Simulation summary

Formula  Space group  Case  Method  Remark  Result  lab value
YInAlGaO₆  R3  -  DFT-PBE  -  mean electron mass 0.33 electron masses  -
LiFe6Ge4  R-3m  (0001) surface, 12.8 Å film  DFT-PBEsol  doubtful  spin polarisation near the Fermi level -38.32 %  -
Ge₂Sc₂Se₅  P3̄m1  atomically thin sheet, 1 ML  rev-vdW-DF2  -  electron affinity 5.1 eV  -
PbGeSe2  -  sheet  DFT-PBE  doubtful  electron affinity 4.2 eV  -
Cu₂Sb  P4/nmm  neutral Cu antisite on the Sb site (Cu_Sb), supercell of 24 atoms  DFT-PBE  -  mean outward shift of the defect site's first shell of neighbours -0.057 Å; largest shift of a host atom 0.135 Å  -
α-quartz SiO₂  P3₂21  (0001) surface, 10.9 Å thick film  HSE06@PBE  -  computed band gap 5.7 eV  bulk SiO2 (quartz, P3121): band gap 9.0 eV (approximate)
TiO₂-B  -  (0 0 1) surface, 12.5 Å thick film  r2SCAN+rVV10  -  ionization potential 7.3 eV  TiO2 (P42/mnm): ionisation energy 7.36 eV (single crystal, (001) face, photoelectron spectroscopy)
ZnGeCSe  R3m  Cl substituting for Se (Cl_Se), 1/7 substitution  DFT-PBE  doubtful  density of states within about 0.4 eV of the Fermi level 0.122 states/eV per atom  -
PdNi₂  P3̄m1  -  DFT-PBE  -  longitudinal speed of sound in a polycrystal 5.350 km/s; transverse speed of sound in a polycrystal 2.778 km/s; elastic Debye temperature 397.9 K  -
Na₄Mg₄Sb₃P  Cm  neutral Sb antisite on the P site (Sb_P), supercell of 48 atoms  DFT-r2SCAN  -  mean outward shift of the defect site's first shell of neighbours 0.150 Å; largest shift of a host atom 0.216 Å  -
RbKSe₃  P1  Sb substituting for Se (Sb_Se) (site 2 of 4), 1/18 substitution  DFT-PBEsol  -  mean distance from the doped site to its nearest neighbour 2.564 Å; change in volume per atom 4.055 %  -
BaAu5  P6/mmm  Ca substituting for Ba, 1 in 6  DFT-PBEsol  doubtful  density of states within about 0.4 eV of the Fermi level 0.361 states/eV per atom  -
Zn₉Te₈Cl  Cm  middle impurity pair  DFT-PBEsol  -  shortest distance between the two Cl atoms 6.077 Å  -
Pt  Fm3̄m  -  r2SCAN+SOC  -  volume 15 Å³ per atom  volume 15.09 Å³/atom (diffraction)
LaAgOS  P4/nmm  (1 0 0) surface, 12.3 Å thick film  PBE+D3(BJ)  -  computed smallest direct gap 1.138 eV  -
cubic Laves phase YRh₂  -  neutral Y antisite on the Rh site (Y_Rh), supercell of 24 atoms  DFT-PBEsol  -  density of states within about 0.4 eV of the Fermi level 0.755 states/eV per atom  -
CaAl2Si2  P-3m1  under +1% of biaxial strain in the (0001) plane  DFT-PBEsol  -  density of states within about 0.4 eV of the Fermi level 0.155 states/eV per atom  -
CoAl5  P2/m  neutral Co vacancy, under +2% of biaxial strain in the (001) plane ({111} on the underlying cubic axes), 24-atom cell  DFT-PBE  -  density of states within about 0.4 eV of the Fermi level 0.454 states/eV per atom  -
ZrSiC2  R3m  -  DFT-PBEsol  -  mean electron mass 0.49 electron masses  -
TiSSe  P3̄m1  atomically thin sheet, 1 ML  PET-MAD-S 1.6 (machine-learned potential)  doubtful: it includes the strain energy of another functional's geometry  cleavage energy 0.0 J/m²  -
SnGe₄STe₄  Cm  neutral Te-site vacancy (V_Te) (site 1 of 4), supercell of 30 atoms  DFT-HSE06  -  computed gap between filled and empty levels 0.090 eV  -
Zn4SeS3  P-43m  -  DFT-PBEsol  -  mean electronic relative permittivity 6.379; long-wavelength refractive index (mean over directions) 2.526; birefringence (extraordinary less ordinary index) 0.000  -
Ge₂Si₅  R3m  Al substituting for Si (Al_Si) (site 4 of 10), 1/30 substitution  DFT-PBEsol  doubtful  substitution energy 0.6 eV  -
ScLuAl2O6  P-3m1  Cl substituting for O (site 1 of 3), 1 in 18  DFT-r2SCAN  -  net spin moment of the cell 0.997 μB; largest spin moment on one atom 0.159 μB  -
SnGeSeTe  Pmc2₁  atomically thin sheet, 2-layer slab  DFT-r2SCAN  -  computed band gap 0.9 eV  -
Pt4SeS7  P3m1  sheet, 2 layers  HSE03  doubtful  ionization potential 5.9 eV  -
Ta₂Nb₂AsP₃  C2  -  DFT-r2SCAN  -  lattice constant a 4.754 Å; lattice constant b 11.50 Å; lattice constant c 4.753 Å; β of the conventional cell 90.57 °  -
cotunnite (PbCl₂)  Pnma  (0 1 0) surface, 6.7 Å thick film  DFT-PBEsol  -  ionization potential 7.2 eV  -
orthorhombic PtSi  Pnma  (001) surface, 5.9 Å film  DFT-PBEsol  -  density of states within about 0.2 eV of the Fermi level 0.527 states/eV per atom  -
SiC  Cm  -  HSE06@PBE  -  computed widest gap near the Fermi level 3.032 eV; computed gap between filled and empty levels 3.032 eV  SiC (4H, P63mc): band gap 3.23 eV (approximate)
Pd  Fm3̄m  (1 1 1) surface, 9.0 Å thick film  WC  doubtful: it includes the strain energy of another functional's geometry  surface energy 1.7 J/m²  Pd (fcc, Fm-3m): mean surface energy 2.1 J/m²
SnGeS₂  Pmc2₁  atomically thin sheet, 3-layer slab  HSE06@PBE  doubtful  ionization potential 5.2 eV  -